β-BeI2 was studied in OFR2, where its ΔEf equals -0.6 eV per atom. Experimentally, BeI2 (phase not stated) has a formation enthalpy of -192.46 kJ/mol.

Within r2SCAN+D3, tetragonal zircon BiVO4 in I41/amd is found to have a lattice parameter along the a axis of 7.276 angstrom and a cell length c of 6.432 angstrom. In experiments on it, a = 7.307, c = 6.466 Å.

diaspore (AlO(OH)) was studied in revTPSS, where its ΔEf equals -2.3 eV per atom. When AlO(OH) (Pnma) is measured, the formation enthalpy is -1001.3 kJ/mol (diaspore, 298.15 K).

Within r²SCAN, LuNi in Pnma is found to have an atomization energy per atom of 4.91 eV per atom.

Within HSE06, uvarovite (Ca3Cr2Si3O12) is found to have a calculated band gap of 5.4 eV.

Within BEEF-vdW, with its ensemble's spread, tetragonal SrC2 is found to have a ΔEf of -0.1 eV per atom. When it is measured, the formation enthalpy is -75 kJ/mol (298 K).

Ti5Ge3 in P6_3/mcm was studied in r2SCAN+rVV10, where its ΔEf equals -0.8 eV per atom. As measured, it has a formation enthalpy of -558.4 kJ/mol, or -0.7234 eV/atom (powder, 298 K, Knudsen effusion mass spectrometry).

LaTe3 in Cmcm was studied in HSE06+D3, where its average volume per atom equals 30 A^3/atom.

IrSb3 in Im-3 (using the r²SCAN-relaxed structure) was studied in r2SCAN0, where its calculated band gap equals 1.4 eV.

Within LDA, rutile MnF2 in P4_2/mnm is found to have a highest Γ-point phonon frequency including LO-TO splitting of 490 cm⁻¹.

Within revTPSS, hcp Tb in P6_3/mmc is found to have a lattice parameter along the a axis of 3.574 angstrom and a cell length c of 5.597 angstrom. When it is measured, a = 3.6, c = 5.697 Å (hcp, 297 K, X-ray diffraction).

Within r2SCAN, corrected for spin-orbit coupling, YbIn3 in Pm-3m is found to have a ΔEf of -0.5 eV per atom.